Task: estimate the SevenNet-0 (machine-learned potential) result for ScCu3O6 (Cmmm) (-1.5% uniaxial strain along [010]).
Answer: average volume per atom 10.4 Å^3/atom

Q: What does OFR2 give for TaWSi (P-62m)?
A: The formation energy from the elements is -0.41 eV/atom.

Task: estimate the mBEEF result for PbCN2 (P6_3/mmc).
Answer: average volume per atom 17.7 Å^3/atom
When PbCN2 (Pna21) is measured, the volume is 15.75 Å³/atom (diffraction).

Task: estimate the DFT-PBEsol result for Sn2Cd3S3Se2 (R3m).
Answer: hole effective mass m_h* harmonically averaged over directions 1.100 m₀

Q: What does OFR2 give for Ni3Fe (I4/mmm)?
A: The magnetization M is 1.17 Bohr magnetons per atom.
Experiment gives Ni3Fe (Pm-3m) a saturation moment per atom of 1.183 μB (magnetic induction).

Task: estimate the MACE-MPA-0 (machine-learned potential) result for TaCoIr (P63/mmc).
Answer: polycrystalline shear modulus in the Voigt-Reuss-Hill approximation 133.1 GPa, isotropic Young's modulus in the Voigt–Reuss–Hill (VRH) scheme 350.6 GPa, polycrystalline Poisson's ratio ν (Hill average) 0.317, aggregate compressional wave velocity V_P 5.401 km s⁻¹, transverse wave speed c_T in a polycrystalline solid 2.795 km s⁻¹ and Debye characteristic temperature from elastic data 386.1 K

Task: estimate the PET-OMAD-S (machine-learned potential) result for Ga6N3PAs2 (P3m1).
Answer: lowest zone-centre optic mode frequency (negative when imaginary) 23.27 cm⁻¹

Q: What does DFT-PBEsol give for Ba4CuNiF12 (C2/m) (remark: doubtful)?
A: The magnetization M is 0.06 Bohr magnetons per atom.

Q: What does SCAN+rVV10 give for AlB4NP4 (R3m)?
A: The formation energy from the elements is -0.20 eV/atom.

Task: estimate the DFT-r2SCAN result for KCaHgSb (P-43m) (in the unit cell of KBaHgSb).
Answer: bulk modulus 13 GPa

Q: What does DFT-r2SCAN give for Co3AuSn2 (P-3m1) (magnetic moments reversed on every other (11-20) plane)?
A: The calculated bandgap energy is 0.00 eV.

Q: What does DFT-PBEsol give for LiCd2InSe4 (I-42m) (remark: without LO-TO splitting)?
A: The top zone-centre optical mode is 337 cm⁻¹.